Calculated properties

Calculations on triclinic C26H26S2 (P-1, no. 2) with HSE06+D3(BJ) (remark: doubtful: the cell isn't fully relaxed) yield a calculated direct gap E_g,dir of 3.188 eV and a hole effective mass (harmonic mean over directions) of 2.105 mₑ.
Experimentally, InCuTe2 (I-42d) has a longitudinal speed of sound of 3.52 km/s (at room temperature, by ultrasonic pulse-echo, on a polycrystal) and a transverse speed of sound of 1.853 km/s (polycrystal, 295 K, ultrasonic pulse-echo). Experimentally, InCuTe2 (chalcopyrite, I-42d) has a Young's modulus of 64 GPa (ultrasound). Experimentally, InCuTe2 (I-42d) has a Poisson's ratio of 0.313. Calculations on rhombohedral InCuTe2 (R3m, no. 160) with PET-MAD-S 1.6 (machine-learned potential) yield a Hill-averaged shear modulus G_H of 18.03 GPa, a polycrystalline Young's modulus (Hill) of 47.76 GPa, a structural energy difference relative to the I-42d form of 43.58 meV atom⁻¹, a Hill-averaged Poisson ratio of 0.324, a longitudinal wave speed c_L in a polycrystal of 3.408 km s⁻¹ and an aggregate shear-wave velocity V_S of 1.738 km s⁻¹.
With r2SCAN meta-GGA, we obtain for cubic TaSn2AlO6 (Fm-3m, no. 225) (in the unit cell of ScSn2TaO6) a hole effective mass (harmonic mean over directions) of 0.450 mₑ and a median ħω of optical transitions of 5.439 eV.
Calculations on tetragonal Mn4Si7 (P-4c2, no. 116) ([001] axis strained by +1.6%, remaining dimensions unchanged) with GGA-PBEsol (remark: doubtful) yield an orientationally averaged electronic relative permittivity ε_r,∞ of 27.00 and a direction-averaged n(0) of 5.196.
Calculations on cubic Cu4TaMg (F-43m, no. 216) with PET-OMAD-S (machine-learned potential) yield a longitudinal wave speed c_L in a polycrystal of 4.769 km s⁻¹, an aggregate shear-wave velocity V_S of 2.505 km s⁻¹ and a Debye temperature derived from elastic moduli of 351.6 K.
Calculations on tetragonal Pt6MoNb (P4/mmm, no. 123) with PBEsol+DMFT yield a maximum PM-phase persistent d-shell moment of 1.253 Bohr magnetons, a max. d-shell μ_inst of 2.160 Bohr magnetons and a quasiparticle mass enhancement 1/Z of 1.550.
With r2SCAN meta-GGA, we obtain for Ta5Al (Cmmm) a density of states within about 0.2 eV of the Fermi energy of 0.943 states/eV per atom.
With rev-vdW-DF2, we obtain for Zr2TiS3Se3 (R3) (-1% uniaxial strain along [11-20]) (remark: doubtful: the gap is so narrow that the bands may be crossed or inverted) a calculated direct gap E_g,dir of 0.576 eV.